Calculated properties

TiTaSi4 (Amm2), neutral Si vacancy (site 2 of 4), 30-atom cell, from the pure elements | rev-vdW-DF2 (remark: doubtful: it includes the strain energy of another functional's geometry) | formation energy -0.43 eV
Sc<sub>3</sub>In<sub>2</sub>N<sub>5</sub> (scandium indium nitride) (I4/mmm), (110) surface, slab thickness = 4.6 Å | GGA-PBE | specific surface energy 0.90 J/m2
InGa<sub>4</sub>AlSb<sub>6</sub> (indium gallium aluminum antimonide) (P3m1), neutral Sb<sub>Ga</sub> center (site 4 of 4), 36 atoms per supercell | r²SCAN (remark: doubtful) | net magnetic moment of the simulation cell (spin only) 0.438 Bohr magnetons | maximum site-projected spin moment 0.046 Bohr magnetons
Au2CoSn (P4mm) | DFT-LDA | mean density of states in a window of roughly ±0.4 eV centred on E<sub>F</sub> 0.778 states/eV per atom | spin polarisation in the vicinity of the Fermi level -34.22 % | maximum site-projected spin moment 0.837 Bohr magnetons
Mg<sub>2</sub>PBr (R3m), (11-20) surface, slab thickness = 12.7 Å | SCAN | ionization potential 5.31 eV
InAlO<sub>3</sub> (indium aluminum oxide) (Cm) | SevenNet-0+D3(BJ) (machine-learned potential) | Debye temperature from elastic constants 462.1 K
W<sub>3</sub>MoS<sub>4</sub>Te<sub>4</sub> (Pm), neutral V<sub>S</sub> center (site 1 of 4), 24-site supercell, all Δμ = 0 relative to the elemental phases | r²SCAN+rVV10 (remark: doubtful: it includes the strain energy of another functional's geometry) | formation energy 2.41 eV
SnSeS, ultrathin sheet | GGA-PBEsol | mean nearest-neighbour (NN) spacing 2.613 Å | thickness between the outermost atoms 3.222 Å | cell length a 6.449 Å | unit cell dimension b 11.17 Å | average bond length from Se to its 3 closest atoms 2.698 Å | average bond length from S to its 3 closest atoms 2.582 Å
Ga<sub>2</sub>Cu intermetallic, (110)-cut slab, thickness ≈ 10 Å, Co substituted for the outermost Ga | DFT-LDA | work function 4.67 eV
GaAl<sub>7</sub> intermetallic (Cmmm), neutral V<sub>Al</sub> center (next to 11 Al and 1 Ga), 32 atoms per supercell | GGA-PBE | mean density of states in a window of roughly ±0.4 eV centred on E<sub>F</sub> 0.400 states/eV per atom
InGa<sub>2</sub>Al<sub>3</sub>As<sub>5</sub>P (Cm) | PW91 (remark: doubtful: it includes the strain energy of another functional's geometry) | ΔH<sub>f</sub> -0.42 eV/atom
HfSnSe3Te (Cm), sheet, 2 layers | DFT-LDA | mean density of states in a window of roughly ±0.2 eV centred on E<sub>F</sub> 0.228 states/eV per atom
NbV<sub>2</sub>Si<sub>6</sub> (niobium vanadium silicide) (C222), (001) surface, slab thickness = 19.4 Å | GGA-PBE | calculated band gap E<sub>g</sub> 0.00 eV
Li<sub>2</sub>TaNbO<sub>6</sub> (lithium tantalum niobium oxide) (R-3), (11-20) surface, slab thickness = 5.2 Å | GGA-PBEsol | ionization potential 6.91 eV
ZrTaC<sub>2</sub> (zirconium tantalum carbide) (R-3m), Ti<sub>Ta</sub> center, sublattice concentration 1/7 | GGA-PBE | mean density of states in a window of roughly ±0.4 eV centred on E<sub>F</sub> 0.268 states/eV per atom
NaCl-type ErP | GGA-PBEsol (remark: not the ground state) | cell length a 5.555 Å | density 7.683 g/cm^3 | mean nearest-neighbour (NN) spacing 2.777 Å | minimum nearest-neighbour distance 2.777 Å [experimental value: a = 5.595 Å, density 7.472 g/cm³ (X-ray)]
HfZrSi<sub>2</sub> (hafnium zirconium silicide) (Pmn2<sub>1</sub>), (100) surface, slab thickness = 3.8 Å | GGA-PBEsol | mean density of states in a window of roughly ±0.2 eV centred on E<sub>F</sub> 0.601 states/eV per atom
GeSb<sub>2</sub>Te<sub>4</sub> (R3m), ultrathin sheet, layer count 1 | DFT-LDA | cleavage energy 0.39 J/m2
Fe<sub>2</sub>N (iron nitride) (Pbcn) | GGA-PBEsol | mean density of states in a window of roughly ±0.4 eV centred on E<sub>F</sub> 0.997 states/eV per atom | spin polarisation in the vicinity of the Fermi level -50.82 % | maximum site-projected spin moment 1.545 Bohr magnetons [experimental value: ordered moment 0.06 μB (for Fe, average moment per Fe)]
SnPbO<sub>2</sub> (tin lead oxide) (P4/nmm), ultrathin sheet, 4-layer | rev-vdW-DF2 | ionization potential 4.94 eV
orthorhombic Ag<sub>3</sub>Sn, (100) surface, slab thickness = 9.5 Å | AM05 | work function 4.34 eV
InGa3P2As2 (Cm), (010) surface, 6.0 Å film | HSE06@PBE | calculated band gap E<sub>g</sub> 0.93 eV
TiCrC<sub>2</sub> (titanium chromium carbide) (R-3m), neutral V<sub>Ti</sub> center, 28 atoms per supercell | GGA-PBEsol | mean outward relaxation of the nearest neighbours around the defect -0.023 Å | maximum host-atom displacement 0.176 Å
AgAuIn<sub>2</sub>O<sub>4</sub> (silver gold indium oxide) (P-6m2) | GGA-PBEsol | cell length a 3.296 Å | c lattice constant 12.45 Å | density 8.486 g/cm^3 | mean nearest-neighbour (NN) spacing 2.081 Å | minimum nearest-neighbour distance 2.033 Å